Calculations on cinnabar (HgS) with r2SCAN+rVV10 yield a rigidity modulus of 14.5 GPa, a modulus of elasticity in tension of 36.5 GPa, a Poisson ratio of 0.26, a density of 8.11 g cm⁻³, a bulk modulus −V(∂P/∂V) of 24.6 GPa and a universal anisotropic index of 1.9. Experimentally, it has a density of 8.1 g/cm³ (trigonal, red, 293 K) and a bulk modulus of 19.4 GPa (α (cinnabar), 298 K).
Calculations on MoPt6Al intermetallic in P4/mmm with r²SCAN yield a Bader volume averaged over Mo sites of 12.2 Å^3, a Bader volume averaged over Pt sites of 17.1 Å^3 and a Bader volume averaged over Al sites of 5.6 Å^3.
Calculations on the strontium tin silicide Sr6SnSi2 in Immm with r²SCAN yield a nearest-neighbour spacing d(Si–Si) of 2.48 Å, a minimum Sr–Si interatomic distance of 3.15 Å and a minimum Sr–Sn interatomic distance of 3.49 Å.
With r²SCAN, we obtain for Ta4GeC2P in P-6m2 a K_0 of 239 GPa.
With r²SCAN, we obtain for the magnesium indium antimonide Mg8In2Sb in C2/m (remark: metallic, and in good metals electrons carry most of the heat) a bulk modulus divided by modulus of rigidity of 2.33, a longitudinal sound velocity of 4.39 km s⁻¹, a shear-wave speed c_s of 2.29 km s⁻¹, an average speed of sound of 2.57 km s⁻¹, a T_D of 270 K and a minimal lattice thermal conductivity (k_min) of 0.62 W/(m K).
With r²SCAN, we obtain for Bi2Ti2O7 in C2/m a Bader volume averaged over Bi sites of 19.4 Å^3, a Bader volume averaged over Ti sites of 8.1 Å^3 and a Bader volume averaged over O sites of 15.1 Å^3.
With r2SCAN+rVV10, we obtain for Cl6 Ge1 Pb2 in P21/c a mean Bader charge on lead atoms of 1.36 e, a mean Bader charge on germanium atoms of 1.16 e and a mean Bader charge on chlorine atoms of -0.65 e.
With r²SCAN, we obtain for YPdPt intermetallic in Cmcm a minimum Y–Pd interatomic distance of 2.74 Å and a minimum Pd–Pt interatomic distance of 2.79 Å.
Calculations on the sodium lithium indium fluoride Na3Li3In2F12 in Ia-3d with r²SCAN yield a Bader volume averaged over Na sites of 8.4 Å^3, a Bader volume averaged over Li sites of 2.9 Å^3, a Bader volume averaged over In sites of 11.1 Å^3 and a Bader volume averaged over F sites of 16.1 Å^3.
With r²SCAN, we obtain for La6RuRh2Ir in R3 a ΔE_f of -0.58 eV atom⁻¹.
Calculations on C7H11N3O4 in P21 with r2SCAN+rVV10 yield an energy separation between the two highest valence bands of 0.00 eV.
With r²SCAN, we obtain for La2PdGa12 in P4/nbm a density of 6.91 g cm⁻³.
With r2SCAN+rVV10 shifted to the HSE06 gap, we obtain for GaGeAsS in P3m1 a n(E ⊥ c) at 589 nm of 3.36 and a refractive index n_c at 589 nm of 3.20.
Calculations on the silver iron tin selenide Ag2FeSn3Se8 in R-3m with r²SCAN yield a K_0 of 59 GPa.
With r2SCAN+rVV10, we obtain for RbNaIn2Br4 in P2/m an effective mass of electrons at an angle of 10° to [101] of 0.49 m0, a m_e* along b of 0.69 m0 and an effective mass of electrons at an angle of 9° to [10−1] of 1.1 m0.
Calculations on Y8PtCu2 intermetallic in C2/m with r²SCAN yield an Y 4d projected DOS at the Fermi level (states/eV per Y atom) of 0.80, a Pt 5d projected DOS at the Fermi level (states/eV per Pt atom) of 0.24 and a Cu 3d projected DOS at the Fermi level (states/eV per Cu atom) of 0.066.
Calculations on Cr2 Mn3 O24 P6 Ti1 in P1 with r2SCAN+U yield a m_h* at 7° from [1−1−1] of 31 m0.
With r2SCAN+rVV10, we obtain for TaNi2Se2S in P21/m a minimum Ni–S interatomic distance of 2.22 Å, a minimum Ni–Se interatomic distance of 2.35 Å and a minimum Ta–S interatomic distance of 2.35 Å.
With r2SCAN+rVV10, we obtain for the cesium mercury cadmium bromide Cs3HgCd2Br9 in P-3m1 a Bader volume averaged over Cs sites of 39.2 Å^3, a Bader volume averaged over Hg sites of 20.3 Å^3, a Bader volume averaged over Cd sites of 16.5 Å^3 and a Bader volume averaged over Br sites of 36.9 Å^3.
Calculations on the zirconium rhodium germanide ZrRh6Ge4 in P-6m2 with r²SCAN yield a bulk resistivity times mean free path along the axis where the product is largest of 24.8 ×10⁻¹⁶ Ω m².
With r²SCAN, we obtain for Zr5Si2P2 in Cmce a single-crystal elastic constant C11 of 301 GPa, a single-crystal elastic constant C12 of 76.7 GPa, a single-crystal elastic constant C13 of 74.3 GPa, a single-crystal elastic constant C22 of 287 GPa, a single-crystal elastic constant C23 of 60.1 GPa and a single-crystal elastic constant C33 of 288 GPa.
Calculations on CaMgZn intermetallic in Pnma with r²SCAN yield a single-crystal elastic constant C11 of 59.6 GPa, a single-crystal elastic constant C12 of 32.0 GPa, a single-crystal elastic constant C13 of 22.2 GPa, a single-crystal elastic constant C22 of 50.5 GPa, a single-crystal elastic constant C23 of 35.3 GPa and a single-crystal elastic constant C33 of 54.6 GPa.
With r²SCAN, we obtain for Li2MgCdCl6 in R3 a calculated VBM–CBM gap of 4.66 eV.
Calculations on Ca3AgGa2 intermetallic in P4/mmm with r²SCAN yield a ΔE_f of -0.41 eV atom⁻¹.
With r²SCAN, we obtain for the lanthanum palladium silicide La2Pd5Si2 in P4/mmm a hyperbolic window width of 0.00 eV and an average interband contribution to Im(ε) in the 800–2500 nm range of 26.
With r²SCAN, we obtain for Sc4TiAl intermetallic in Cmmm a DOS(E_F) of 0.96 per eV per atom.
With r²SCAN, we obtain for Sr2Mg4Sn3Bi intermetallic in P-4m2 a DOS(E_F) of 0.10 per eV per atom.
Calculations on stephanite (Ag5SbS4) with HSE06 yield a calculated lowest direct bandgap of 1.56 eV, a bandgap calculated with spin–orbit coupling (SOC) of 1.53 eV and a calculated lowest direct bandgap including spin-orbit interaction of 1.54 eV. In experiments on it, the band gap is 1.62 eV (stephanite, powder, diffuse reflectance spectroscopy).
With r²SCAN, we obtain for Ge1 Na1 O4 Rh1 in Imma a Bader volume averaged over Na sites of 8.3 Å^3, a Bader volume averaged over Rh sites of 13.3 Å^3, a Bader volume averaged over Ge sites of 6.5 Å^3 and a Bader volume averaged over O sites of 12.7 Å^3.
Calculations on Fe3Ir intermetallic in Fm-3m with r²SCAN yield an intensity reflection coefficient at 450 nm of 48 %, an intensity reflection coefficient at 550 nm of 57 %, an intensity reflection coefficient at 633 nm of 59 % and an intensity reflection coefficient at 650 nm of 59 %.
With r2SCAN+rVV10, we obtain for Ag1 Ga1 Ge1 Se4 in I-4 a centroid of the occupied Ge 4s PDOS (E_VBM = 0) of -9.45 eV, a number of electrons in occupied 4p states per Ge atom of 2.2, a number of electrons in occupied 4p states per Se atom of 4.5 and a centroid of the occupied Se 4p PDOS (E_VBM = 0) of -2.48 eV.
Calculations on the strontium molybdenum oxide Sr2MoO4 in Pbca with r2SCAN+U yield a linear pressure coefficient of E_g of -23.8 meV/GPa, a calculated V(dE_g/dV) of 3.17 eV, a calculated rate of change of the minimum vertical gap with the natural logarithm of volume of 2.24 eV, a logarithmic derivative of the magnetic moment with respect to volume of 0.47 and a bulk modulus −V(∂P/∂V) of 133 GPa.